DFT (PBE) predicts that InAgOTe (space group P3m1, No. 156) has a computed band gap Eg of 0.00 eV.

DFT (PBEsol) gives ordered In1.5Al0.5O3 (space group R3, No. 146) (+3.6% shear strain between [1-100] and [0001]) a computed band gap Eg of 1.41 eV.

mBJ gives LaPbAgTeO6 (space group F-43m, No. 216) a computed band gap Eg of 0.15 eV.

DFT (PBE) predicts that ordered CsSnCl1.5Br1.5 (space group P-4m2, No. 115) (+1.2% uniaxial strain along [100]) has a computed band gap Eg of 0.81 eV. When unstrained CsSnCl1.5Br1.5 (alloy, Pm-3m) is measured, the band gap is 2.26 eV (diffuse reflectance).